{"compound": "HfGe2SiO8", "space_group": "Cmmm", "method": "HSE06@PBE", "calculated maximum bandgap in the neighbourhood of the Fermi energy [eV]": 4.162, "calculated HOMO-LUMO gap [eV]": 4.162}
{"compound": "Li4ZrO4", "space_group": "Cmcm", "method": "HSE06@PBE", "calculated maximum bandgap in the neighbourhood of the Fermi energy [eV]": 6.108, "calculated HOMO-LUMO gap [eV]": 6.108}
{"compound": "KO3Cl phase II", "space_group": "R3m, rhombohedral", "lab value": "KO3Cl (P21/m): band gap 8.0 eV (reflection and photoemission yield spectra)", "method": "HSE06@PBE", "calculated maximum bandgap in the neighbourhood of the Fermi energy [eV]": 6.666, "calculated HOMO-LUMO gap [eV]": 6.666}
{"compound": "HfZrTi2O8", "space_group": "P2, monoclinic", "method": "DFT-PBEsol", "calculated maximum bandgap in the neighbourhood of the Fermi energy [eV]": 2.745, "calculated HOMO-LUMO gap [eV]": 2.745}
{"compound": "Mg3ZnS2Te2", "space_group": "Cmm2, orthorhombic", "system": "neutral interstitial S (S_{i}), 32 atoms per supercell", "method": "HSE06@PBE", "calculated maximum bandgap in the neighbourhood of the Fermi energy [eV]": 2.577, "calculated HOMO-LUMO gap [eV]": 2.577}
{"compound": "MgTa2O6", "space_group": "Pmn2_1, orthorhombic", "lab value": "MgTa2O6 (P42/mnm): optical gap 4.28 eV (at an unstated temperature, from the absorption edge in transmission, on a single crystal)", "method": "DFT-PBE", "calculated maximum bandgap in the neighbourhood of the Fermi energy [eV]": 3.075, "calculated HOMO-LUMO gap [eV]": 3.075}
{"compound": "YSi2TaO8", "space_group": "I-4m2, tetragonal", "system": "neutral Si vacancy (V_{Si}) (site 1 of 2), 36 atoms per supercell", "method": "HSEsol", "calculated maximum bandgap in the neighbourhood of the Fermi energy [eV]": 3.636, "calculated HOMO-LUMO gap [eV]": 3.636}
{"compound": "Tl3AsSe2S", "space_group": "Cm, monoclinic", "system": "neutral Se vacancy (V_{Se}), 28 atoms per supercell", "method": "DFT (r2SCAN)", "remark": "doubtful", "calculated maximum bandgap in the neighbourhood of the Fermi energy [eV]": 0.669}
{"compound": "Sc4InN5", "space_group": "R-3m, rhombohedral", "system": "Hf substituting for Sc (Hf_{Sc}) (site 1 of 2), 8.33% Hf-doped", "method": "DFT (LDA)", "calculated maximum bandgap in the neighbourhood of the Fermi energy [eV]": 0.349, "calculated HOMO-LUMO gap [eV]": 0.000}
{"compound": "Y2ScGaN4", "space_group": "R3m", "system": "neutral O interstitial, 32-atom cell", "method": "HSE06+D3(BJ)-ATM", "calculated maximum bandgap in the neighbourhood of the Fermi energy [eV]": 1.581, "calculated HOMO-LUMO gap [eV]": 1.581}
{"compound": "greenockite (CdS)", "lab value": "band gap 2.42 eV (wurtzite, at Γ)", "method": "DFT-PBEsol", "calculated maximum bandgap in the neighbourhood of the Fermi energy [eV]": 1.087, "calculated HOMO-LUMO gap [eV]": 1.087}
{"compound": "Ge3Si4", "space_group": "R3m, rhombohedral", "system": "P substituting for Si (P_{Si}) (site 3 of 8), 4.17% P-doped", "method": "PBE0", "calculated maximum bandgap in the neighbourhood of the Fermi energy [eV]": 0.541, "calculated HOMO-LUMO gap [eV]": 0.000}
{"compound": "MgZnO2", "space_group": "R-3m, rhombohedral", "system": "Au substituting for Zn (Au_{Zn}), 1 out of 7", "lab value": "Mg0.5Zn0.5O (alloy): band gap 4.5 eV (film, metastable solid solution)", "method": "AM05", "calculated maximum bandgap in the neighbourhood of the Fermi energy [eV]": 0.432, "calculated HOMO-LUMO gap [eV]": 0.209}
{"compound": "GeC3O8", "space_group": "C2, monoclinic", "system": "Sb substituting for C (Sb_{C}) (site 2 of 2), 1 out of 6", "method": "B3LYP", "calculated maximum bandgap in the neighbourhood of the Fermi energy [eV]": 2.557, "calculated HOMO-LUMO gap [eV]": 1.954, "net spin magnetisation per cell [Bohr magnetons]": 1, "maximum site-projected spin moment [Bohr magnetons]": 0.240}
{"compound": "Ba2ScTaO6", "space_group": "P4/mmm, tetragonal", "lab value": "Ba2ScTaO6 (Fm-3m): band gap 4.66 eV (powder, diffuse reflectance)", "method": "hybrid DFT (HSE06)", "calculated maximum bandgap in the neighbourhood of the Fermi energy [eV]": 2.420, "calculated HOMO-LUMO gap [eV]": 2.420}
{"compound": "ScPb2TaO6", "space_group": "Pmm2, orthorhombic", "method": "HSE03", "calculated maximum bandgap in the neighbourhood of the Fermi energy [eV]": 3.333, "calculated HOMO-LUMO gap [eV]": 3.333}
{"compound": "GaAlO3", "space_group": "Cm, monoclinic", "system": "Pb substituting for Ga (Pb_{Ga}) (6-fold site), 1 out of 6", "lab value": "GaAlO3 (alloy, R-3c): band gap 6.45 eV (film, XPS energy-loss onset)", "method": "DFT-PBEsol", "calculated maximum bandgap in the neighbourhood of the Fermi energy [eV]": 1.735, "calculated HOMO-LUMO gap [eV]": 0.000}
{"compound": "ReNCl4", "space_group": "I4, tetragonal", "system": "neutral O interstitial defect (O_{i}), 24 atoms per supercell", "method": "hybrid DFT (HSE06)", "calculated maximum bandgap in the neighbourhood of the Fermi energy [eV]": 1.550, "calculated HOMO-LUMO gap [eV]": 1.550}
{"compound": "KCaCO3F", "space_group": "P-6m2, hexagonal", "system": "neutral Ca vacancy (V_{Ca}), 28 atoms per supercell", "method": "r2SCAN+rVV10", "calculated maximum bandgap in the neighbourhood of the Fermi energy [eV]": 5.465, "calculated HOMO-LUMO gap [eV]": 0.246}
{"compound": "Ba2SnTiO6", "space_group": "Fm-3m, cubic", "system": "Fe substituting for Ti (Fe_{Ti}), 1 out of 4", "method": "DFT (r2SCAN)", "calculated maximum bandgap in the neighbourhood of the Fermi energy [eV]": 1.447, "calculated HOMO-LUMO gap [eV]": 0.000}
{"compound": "α-cristobalite SiO2", "lab value": "SiO2 (phase not stated): band gap 9.0 eV (300 K)", "method": "PBE0@PBE", "calculated maximum bandgap in the neighbourhood of the Fermi energy [eV]": 8.170, "calculated HOMO-LUMO gap [eV]": 8.170}
{"compound": "Al2InGaP3As", "space_group": "Cm, monoclinic", "system": "Mg substituting for Al (Mg_{Al}) (next to 2 As and 2 P), 1 out of 12", "method": "PBE+D4", "calculated maximum bandgap in the neighbourhood of the Fermi energy [eV]": 1.155, "calculated HOMO-LUMO gap [eV]": 0.000}
{"compound": "Ti5SiN8", "space_group": "I-4, tetragonal", "method": "DFT-PBE", "calculated maximum bandgap in the neighbourhood of the Fermi energy [eV]": 1.123, "calculated HOMO-LUMO gap [eV]": 1.123}
{"compound": "In5P2AsSb2", "space_group": "Cm, monoclinic", "method": "B3LYP", "remark": "doubtful: the k-mesh, or the interpolation on it, may be too coarse", "calculated maximum bandgap in the neighbourhood of the Fermi energy [eV]": 0.526, "calculated HOMO-LUMO gap [eV]": 0.526}